TlGaSeTe in Ima2 by HSE06@PBE → calculated E_gap 0.91 eV
rhombohedral Cr2Se3, biaxially strained by +1.2% in the (0001) plane by r2SCAN meta-GGA → highest spin magnetic moment among all atomic sites 3.232 Bohr magnetons [expt.: unstrained Cr2Se3 (R-3): ordered moment 2.6 μB (for Cr, 6.5 K, quoted from the magnetic structure study of Adachi et al.)]
CdCr2Te4 in Fd-3m by DFT-LDA (remark: doubtful: it includes the strain energy of another functional's geometry) → formation energy from the elements -0.08 eV atom⁻¹
PtCo7Ge7Si in Cm, -1% biaxial strain in the (010) plane by PET-OMat-S (machine-learned potential) → strain-induced change in total energy 1.121 meV per atom, mean in-plane stress (negative in compression) -1.408 GPa
ZnTe, -1.5% [110] uniaxial strain by MACE-MPA-0 (machine-learned potential) → strain-induced change in total energy 1.211 meV per atom, σ_uniaxial (tensile > 0) -0.869 GPa
PbO in Pmn21 by MS2 (remark: doubtful) → me* 0.26 m0
AgIn in P-3m1, +3% biaxial (0001) strain at constant perpendicular cell length by DFT (PBE) (remark: doubtful: the k-mesh, or the interpolation on it, may be too coarse) → D(E) averaged from about 0.2 eV below to about 0.2 eV above EF 0.407 states/eV per atom, average Fermi velocity 8.749 10⁵ m/s
Al3P2As in Imm2, -1.5% uniaxial strain along [001] by DFT (PBEsol) → largest P–ligand distance in the first coordination shell 2.376 angstrom, avg. transverse strain εT 0.518 %
antiperovskite Sr3PbO in Pm-3m by MACE-MPA-0 (machine-learned potential) → isotropic shear modulus μ (Hill approximation) 33.66 GPa, E_Hill 80.70 GPa, elastic stiffness constant C11 81.30 GPa, elastic stiffness constant C12 26.30 GPa, elastic stiffness constant C44 38.53 GPa, ν_VRH 0.199
B2NP in P3m1, at 6 GPa by GFN1-xTB (tight binding) → D(E) averaged from about 0.4 eV below to about 0.4 eV above EF 0.195 states/eV per atom
Cu2In in P63/mmc, in the unit cell of Au2In by DFT (PBE) → mean NN distance 2.832 angstrom, mean radius of the first coordination shell around the copper site 3.068 angstrom
GeSb2Se2Te2 in Imm2, pressure: 0.5 GPa by PET-MAD-S 1.6 (machine-learned potential) → volume 29.8 Å^3/atom